At the HSE06 hybrid DFT level, a (010)-oriented orthorhombic Sc3CoAg2 surface [Cmmm] (6.8 Å film) shows a calculated band gap of 0.0 eV.

At the HSEsol level, a (110) film of Pb3S2I2 (about 12 Å thick (on the ordered crystal's own axes), with Ge for the outermost Pb) shows a calculated band gap of 2.4 eV.

At the HSE06@PBE level, wurtzite ZnS [P6_3mc] shows a calculated widest band gap in the vicinity of the Fermi level of 3.487 eV and a calculated E_LUMO − E_HOMO of 3.487 eV. In experiments on ZnS (P63mc), the band gap is 3.91 eV (2H, 2 K, gap at Gamma).

At the HSE06 hybrid DFT level, hexagonal RbCaCO3F [P-6m2] shows a volume per atom of 15 Å^3/atom. Measurements on RbCaCO3F (P-62m) find a volume of 15.51 Å³/atom (293 K, diffraction).

According to DFT (PBEsol), a (100) film of LaAg2Zn2 (about 8 Å thick (on the ordered crystal's own axes), with Hg for the outermost Ag) (remark: doubtful) has a density of states within about 0.2 eV of the Fermi energy of 0.678 states/eV per atom.

At the WC level, a Se-on-Cl substitution (Se_{Cl}) in monoclinic Sr3SiCl2 [C2/m] (1 in 10) (remark: doubtful: it includes the strain energy of another functional's geometry) shows an energy of substitution of 0.0 eV.

At the DFT (PBEsol) level, a Co-on-Ru substitution (Co_{Ru}) in cubic TaRuNi4 [F-43m] (1 in 4) shows an energy of substitution of 0.2 eV.

According to HSEsol, the (010) surface of BaScCuSe3 [P21/m] (4.0 Å film) has a calculated band gap of 3.1 eV.

At the PBEsol+D3(BJ) level, monoclinic MgHgZn2Se3S [Cm] (remark: doubtful: it includes the strain energy of another functional's geometry) shows a formation energy per atom of -0.7 eV/atom.

According to HSE03, RuIr2NiAl4 [P4mm] has a density of states within about 0.4 eV of the Fermi energy of 0.171 states/eV per atom.

According to DFT (PBEsol), a neutral missing Rh atom (v_{Rh}) in rhombohedral Ca2Rh3As [R-3m] (24-atom cell) has a density of states within about 0.4 eV of the Fermi energy of 0.520 states/eV per atom.

According to r2SCAN meta-GGA, an Al-on-Ni substitution (Al_{Ni}) in cubic UNi4Zn [F-43m] (1 in 16) has a lattice parameter a of 6.826 angstrom, a ⟨dNN⟩ (dopant site, 6-fold coordination) of 2.383 angstrom and a volumetric strain based on volume per atom of 1.521 %.

According to DFT (PBEsol), tetragonal Rh3Ni [I4/mmm] has a bulk modulus B of 271 GPa.

According to HSE06 hybrid DFT, rhombohedral ordered GaP0.5As0.5 [R3] has a calculated widest band gap in the vicinity of the Fermi level of 0.504 eV and a calculated E_LUMO − E_HOMO of 0.504 eV. In experiments on GaP0.5As0.5 (alloy, F-43m), the band gap is 2.05 eV.

At the r²SCAN+rVV10 level, a Zn-on-In substitution (Zn_{In}) in tetragonal HfTi2In [P4/mmm] (1 in 8) shows a density of states within about 0.4 eV of the Fermi energy of 1.068 states/eV per atom.

According to DFT-LDA, tetragonal W2Mo [I4/mmm] has a density of states within about 0.2 eV of the Fermi energy of 0.521 states/eV per atom and an average electron speed at the Fermi level of 7.198 10⁵ m/s.

According to optB88-vdW, Ga substituting for Mo in scheelite-type SrMoO4 [I41/a] (1 in 4) (remark: doubtful: it includes the strain energy of another functional's geometry) has an energy of substitution of 8.3 eV.

At the HSE06 hybrid DFT level, a neutral Ca-on-Bi antisite in BaCaBiBr [R-3m] (32-atom cell, from the pure elements) (remark: doubtful: it includes the strain energy of another functional's geometry) shows a formation enthalpy of 5.5 eV.

At the DFT (PBEsol) level, rhombohedral PtAu5Zn2 [R3m] (middle pair) (remark: doubtful) shows a density of states within about 0.4 eV of the Fermi energy of 0.337 states/eV per atom and a pair binding energy (negative = bound) of 0.187 eV.

At the DFT-LDA level, a (110)-oriented tetragonal Pd8In surface [I4/mmm] (17.6 Å film) shows a work function φ of 5.3 eV.

At the DFT (PBEsol) level, a Cu-on-Mg substitution (Cu_{Mg}) (4-fold site) in hexagonal Mg2Ge3O8 [P6_3mc] (1 in 4) shows a total magnetization of the cell of 1 Bohr magnetons and a maximum atom-resolved spin moment of 0.590 Bohr magnetons.

At the SevenNet-l3i5 (machine-learned potential) level, trigonal Ti6Sn2O [P-3m1] shows a frequency of the lowest Γ-point optical mode (negative values denote imaginary frequencies) of 92.70 cm⁻¹.

At the HSE06 hybrid DFT level, a (100)-oriented orthorhombic Ga2BAs2Sb surface [Imm2] (3.9 Å film) shows an E_vac − E_CBM of 3.5 eV.

According to HSE06 hybrid DFT, a neutral missing Te atom (Va_{Te}) (site 7 of 10) in triclinic HfVPd3Te10 [P1] (30-atom cell) has a density of states within about 0.4 eV of the Fermi energy of 0.298 states/eV per atom, a DOS spin polarization near EF of 9.01 %, a total magnetization of the cell of 2.927 Bohr magnetons and a maximum atom-resolved spin moment of 1.930 Bohr magnetons.

According to HSEsol, a (11-20)-oriented rhombohedral SrSnS3 surface [R-3] (10.2 Å film) has an E_vac − E_CBM of 4.6 eV.

According to r2SCAN meta-GGA, a (110)-oriented tetragonal MnN surface [I4/m] (15.8 Å film) has a surface formation energy of 1.0 J m⁻².

According to r²SCAN+SOC, a (010)-oriented monoclinic RuRh2Pt6 surface [C2/m] (7.7 Å film) has a density of states within about 0.2 eV of the Fermi energy of 1.452 states/eV per atom.

At the DFT-LDA level, a (10-10)-oriented trigonal MgCd2Se3 surface [P-3m1] (6.8 Å film) shows an E_vac − E_CBM of 4.1 eV.

According to HSE06+D3, monoclinic ScSbSe3 [P2_1/m] has a calculated direct gap Eg,dir of 1.513 eV.

According to MACE-MPA-0+D3(BJ) (machine-learned potential), rhombohedral KAg3ZrSeS3 [R3m] has a volume per atom of 26 Å^3/atom.

At the HSE06+D3(BJ) level, Ga substituting for Re (next to 4 S and 2 Se) in MoReS3Se [Pmm2] (1 in 4) shows a density of states within about 0.4 eV of the Fermi energy of 0.254 states/eV per atom.

According to r2SCAN meta-GGA, CrIr2Rh [P4/mmm] has a lattice parameter a of 3.799 angstrom and a unit-cell parameter c of 3.788 angstrom.